Q: What does M05-2X give for orthorhombic MgZnHg2SeTe3 (Pmm2, orthorhombic)?
A: The calculated smallest direct gap is 3.372 eV.

Measurements on TeO2 (alpha-TeO2 (paratellurite), P41212) at ambient pressure find a smallest direct gap of 3.79 eV (powder, diffuse reflectance spectroscopy).
Task: estimate the HSE result for TeO2 (C2) (at 6 GPa).
Answer: calculated smallest direct gap 4.117 eV

Task: estimate the GGA-PBEsol result for cubic AgCaCoH6 (F-43m, cubic).
Answer: calculated smallest direct gap 2.008 eV

Task: estimate the HSE12 result for monoclinic Cs2TeBr3Cl3 (Cm, monoclinic).
Answer: calculated smallest direct gap 3.536 eV, hole mass (harmonic mean over directions) 1.562 m_e, shear modulus (Hill average) 4.70 GPa, Young's modulus (Hill average) 11.84 GPa, Poisson's ratio (Hill average) 0.261 and longitudinal speed of sound in a polycrystal 1.979 km/s

Task: estimate the GGA-PBEsol result for CdZrSeO6 (P312) (on the lattice of CdTiSeO6).
Answer: calculated smallest direct gap 1.798 eV

Task: estimate the r²SCAN result for BaSrCaAs2 (Cmc21).
Answer: calculated smallest direct gap 1.558 eV

Q: What does HSE give for SrCaC4N4S4 (C2)?
A: The calculated smallest direct gap is 4.910 eV.

Q: What does HSE give for CdZn2STe2 (I-4m2)?
A: The calculated smallest direct gap is 1.698 eV.